Calculated properties

[mBJ] Pb2ZrTiO6 (space group P4/mmm) (remark: doubtful): m_e* = 1.02 m0
[DFT-LDA] Na2YSbTe4 (space group P2/m) (remark: doubtful): m_e* = 0.17 m0
[mTASK] Ba2TlSbO6 (space group R-3): m_e* = 0.33 m0
[GGA-PBEsol] Cd4SSe2Te (space group Amm2), at p = 8 GPa (remark: doubtful: the gap is so narrow that the bands may be inverted): m_e* = 0.08 m0
[HISS] C3H6N8 (space group P-1), +1% isotropic strain within the (001) plane: m_e* = 3.65 m0
[GGA-PBEsol] Bi2S3 (space group Pccn), +2.4% biaxial strain in the (001) plane (remark: doubtful): m_e* = 0.29 m0; vs experiment: Bi2S3 (Pnma): electron mass = 0.76 m_e (polycrystal, 3.4e+19 carriers per cm³, 295 K)
[GLLB-SC] C14H14N4O4 (space group P-1), at p = 1 GPa (remark: doubtful): m_e* = 3.16 m0
[r2SCAN meta-GGA] Tl3AgH4 (space group Imm2), on the lattice of Cs3AgH4: m_e* = 0.55 m0
[r2SCAN meta-GGA] Mg2Ta2O7 (space group C2/m): m_e* = 1.81 m0
[r2SCAN+D4] C2H5F6N2As (space group P21/c): m_e* = 1.19 m0
[r2SCAN+D3(BJ)] C10H10O4Te2 (space group P-1), at p = 0.5 GPa: m_e* = 1.24 m0
[r2SCAN+D3(BJ)] WMoSSe3 (space group Pm), +1.6% [010] uniaxial strain (remark: doubtful): m_e* = 0.71 m0
[r2SCAN meta-GGA] Rb2PdS2 (space group Cmc2_1): m_e* = 0.82 m0
[rMS-RPBEl] BaLa2Nb2O9 (space group I4/mmm): m_e* = 0.43 m0
[DFT-LDA] Ba2SnI6 (space group R-3m), on the lattice of Sr2SnI6: m_e* = 0.39 m0
[PBEsol+D3(BJ)] Mg2C3 (space group Pnnm): m_e* = 0.44 m0